Computed values

[r2SCAN meta-GGA] As4 Ga3 In4 P3 in R3m, #160, P = 4.5 GPa: calculated energy gap = 0.58 eV
[DFT (PBEsol)] Co5 Ni5 Pd2 in C2/m, #12: average DOS within approximately ±0.4 eV of the Fermi level = 1.157 states/eV per atom, spin polarisation near the Fermi level = -66.59 %, maximum local spin moment = 1.744 μ_B
[DFT (PBEsol)] F6 Hg1 Ir1 in R-3, #148: average DOS within approximately ±0.2 eV of the Fermi level = 0.758 states/eV per atom, spin polarisation near the Fermi level = -96.66 %, G_Hill = 8.17 GPa, Young's modulus (Voigt–Reuss–Hill average) = 22.28 GPa, C11 = 34.01 GPa, C12 = 18.14 GPa
[RPA@PBEsol] In1 Mn1 in P4/mmm, #123 (remark: doubtful: it includes the strain energy of another functional's geometry): ΔHf = 0.07 eV/atom
[DFT (PBEsol)] HgCd4S5 in I-4: ΔHf = -0.53 eV/atom
[HSE06 hybrid DFT] ordered MgS0.25Se0.5Te0.25 in R3m, #160: calculated energy gap = 2.32 eV
[GAM] As4 Cs1 N3 O6 in P6/mmm, #191, shear strain of +1.8% between the [1-100] and [11-20] directions: calculated direct gap Eg,dir = 2.741 eV
[HSE06 hybrid DFT] cesium bifluoride (CsHF2) in P63/mmc, #194: bulk modulus K = 16 GPa
[r2SCAN meta-GGA] Ta3B4 in Immm, -1.2% biaxial strain in the (001) plane: atomic volume = 10.2 Å3/atom [experimental value: unstrained Ta3B4 (Immm): volume = 10.30 Å³/atom (diffraction)]
[DFT-LDA] FePd2Ni in P2/m, at 12 GPa: magnetic moment = 1.05 μB per atom
[r2SCAN meta-GGA] Al7 As4 Sb3 in R3, #146: volumetric mass density = 3.969 g/cc, average nearest-neighbour interatomic distance = 2.509 Å, lattice constant a = 11.01 Å, c lattice constant = 10.20 Å, mean bond length between the Al site and its 4 nearest neighbours = 2.553 Å
[HSE06 hybrid DFT] In1 N5 Sc2 Y2 in C2, #5: absorption edge at α = 10 μm⁻¹ = 2.812 eV, optical reflectivity at a wavelength of 589 nm = 25.14 %, optical constant n at 589 nm = 3.011, imaginary part of the refractive index at 589 nm = 0.004, optical constant n at 193 nm = 2.546, imaginary part of the refractive index at 193 nm = 1.420
[DFT-LDA] ScHfPt4Si2 in Amm2 (remark: doubtful: it includes the strain energy of another functional's geometry): ΔHf = -1.14 eV/atom
[r2SCAN meta-GGA] Ba2 O1 Po1 in P4/nmm, #129: volumetric mass density = 6.220 g/cc, average nearest-neighbour interatomic distance = 2.811 Å, lattice constant a = 5.122 Å, c lattice constant = 10.17 Å, mean distance between the Ba site and its first-shell neighbors = 2.658 Å
[GAM] Sr1 Te3 in P-421m, #113, P = 2 GPa: atomic volume = 34.2 Å3/atom
[r2SCAN meta-GGA] Hf2 N6 W3 Zr1 in P-62m, #189: calculated energy gap = 0.00 eV